ThSi$_2$ [No. 191], neutral point defect V$_\text{Th}$, 24-atom cell | r2SCAN | mean radial displacement of the defect's first coordination shell (positive outward): -0.030 Å | maximum host-atom displacement Δr$_{max}$: 0.037 Å
Ti$_3$V$_2$C$_5$ [No. 12], (010) facet, 4.2 Å film | r2SCAN | ⟨d$_{NN}$⟩: 2.041 Å | slab thickness between the outermost nuclei: 2.157 Å | shortest interatomic contact: 1.971 Å
CsYSnCl$_6$ [No. 149], (11$\bar{2}$0) facet, 10.8 Å film | MGGAC | calculated min. direct gap: 4.257 eV
Mn2Co3Ge [P-3m1], (10-10) surface, 6.9 Å film | r2SCAN | total magnetic moment per atom: 1.75 μ_B/atom
Cu$_2$InAlSe$_4$ [No. 121], point defect Tl$_\text{In}$, 1 in 4 | r2SCAN | substitution energy E$_{sub}$: 1.07 eV
Rb2PdH4 [I4/mmm] | PBEsol | C44: 6.49 GPa | ν$_{VRH}$: 0.298 | aggregate compressional wave velocity V$_P$: 2.678 km/s | transverse sound velocity v$_t$ of the polycrystalline aggregate: 1.436 km/s | Θ$_D$ (elastic): 174.0 K
Ni$_2$BiS [No. 51], ultrathin sheet, 1 layer | r²SCAN+rVV10 | cleavage energy E$_{cl}$: 0.49 J m-2
RbI$_3$ [No. 62] | HISS | calculated band-gap energy: 3.18 eV
La$_2$Pd$_3$TiGe$_4$ [No. 21], point defect Pt$_\text{Pd}$ (5-fold site), 1 in 9 | optB88-vdW (remark: doubtful: it includes the strain energy of another functional's geometry) | substitution energy E$_{sub}$: -0.33 eV
ZrRh$_5$Si [No. 123], neutral point defect Ar$_\text{i}$, 28-atom cell, from the pure elements | PET-OMat-S (machine-learned potential) | E$_{form}$: 3.70 eV
CoAu$_3$Al$_6$ [No. 156] | r2SCAN | a-axis lattice constant: 4.238 Å | cell length c: 10.46 Å
USi3 [Pm-3m] | HSE06 | calculated band-gap energy: 0.00 eV [experiment: band gap = 0 eV (a metal, no gap)]
Mg2Pd5Au5 [C2/m], neutral Pd vacancy (next to 8 Au, 2 Mg and 2 Pd), 36-atom cell | r2SCAN | density of states N(E) averaged over approximately E$_F$ ± 0.4 eV: 0.353 states/eV per atom
ZrP2O6F2 [P-3m1], sheet, 3 layers | rVV10 | ionisation energy: 8.09 eV
CrPt6In [P4/mmm], Mn substituting for Cr, 1 in 4 | BEEF-vdW | density of states N(E) averaged over approximately E$_F$ ± 0.4 eV: 0.892 states/eV per atom | DOS spin polarization near E$_F$: 35.48 % | total spin magnetic moment of the cell: 12.25 μ_B | largest local spin magnetic moment μ$_{spin}$: 3.867 μ_B
Fe$_5$Ni [No. 12], (010) facet, 10.9 Å film | MACE-MPA-0 (machine-learned potential) (remark: not the ground state) | E$_{surf}$: 2.36 J m-2
CaRu$_4$Ge$_6$ [No. 121], (001) facet, 9.1 Å film | PBEsol | E$_{surf}$: 1.71 J m-2
VNi$_2$Si$_3$ [No. 115], point defect Mo$_\text{V}$, 1 in 4 | r²SCAN+SOC | density of states N(E) averaged over approximately E$_F$ ± 0.4 eV: 0.588 states/eV per atom
A15 Nb$_3$Sn [No. 223], point defect Pt$_\text{Sn}$, 1 in 8 | r²SCAN+D3(BJ) | density of states N(E) averaged over approximately E$_F$ ± 0.4 eV: 1.014 states/eV per atom
LiV$_3$O$_8$ [No. 11], neutral point defect v$_\text{O}$ (site 5 of 8), 48-atom cell | r2SCAN | total spin magnetic moment of the cell: 2 μ_B | largest local spin magnetic moment μ$_{spin}$: 0.366 μ_B
Zn$_3$Ta$_2$O$_8$ [No. 15], point defect Cr$_\text{Ta}$, 1 in 4 | r²SCAN+rVV10 | calculated largest eigenvalue gap in the neighborhood of the Fermi level: 0.869 eV | calculated ε(lowest unoccupied) − ε(highest occupied): 0.869 eV [experiment: undoped Zn3Ta2O8 (C2/c): band gap = 4.5 eV (powder, UV-Vis diffuse reflectance)]
IrZn$_2$Ge [No. 194], (0001) facet, 8.2 Å film | rev-vdW-DF2 (remark: doubtful: it includes the strain energy of another functional's geometry) | E$_{surf}$: 1.34 J m-2
MoNiAl$_{10}$ [No. 148] | BEEF-vdW | density of states N(E) averaged over approximately E$_F$ ± 0.4 eV: 0.496 states/eV per atom
La3Si2N3O4 [I-4m2], neutral N interstitial, 60-atom cell | r2SCAN | total spin magnetic moment of the cell: 1 μ_B | largest local spin magnetic moment μ$_{spin}$: 0.217 μ_B
PaRu2In [I4/mmm], under -0.8% of biaxial strain in the (001) plane | revTPSS (remark: doubtful: the average over energy may be far from the value at the Fermi level itself, and can even change the other way) | density of states N(E) averaged over approximately E$_F$ ± 0.4 eV: 0.886 states/eV per atom
CaZn$_2$Bi$_2$ [No. 164], (11$\bar{2}$0) facet, 9.1 Å film | vdW-DF3-opt2 | electron affinity: 3.61 eV
Tl$_2$AlGaSe$_4$ [No. 121] | PBEsol+D3 | calculated band-gap energy: 0.32 eV
Cd$_4$HgS$_3$Se$_2$ [No. 160] | Stillinger-Weber (force field) | lowest zone-center optical phonon frequency (negative if imaginary): 40.56 1/cm
ScZr$_8$ [No. 191], (10$\bar{1}$0) facet, 22.3 Å film | LDA | density of states N(E) averaged over approximately E$_F$ ± 0.2 eV: 1.072 states/eV per atom
Ti$_3$Te [No. 221], (111) facet, 11.8 Å film | r2SCAN | ⟨d$_{NN}$⟩: 2.800 Å | slab thickness between the outermost nuclei: 10.05 Å | shortest interatomic contact: 2.750 Å
TaZn$_2$Al$_5$ [No. 12] | TM | density of states N(E) averaged over approximately E$_F$ ± 0.4 eV: 0.371 states/eV per atom
NbV$_4$Mn$_5$ [No. 123], (110) facet, 4.1 Å film | PBEsol (remark: doubtful) | E$_{surf}$: 3.04 J m-2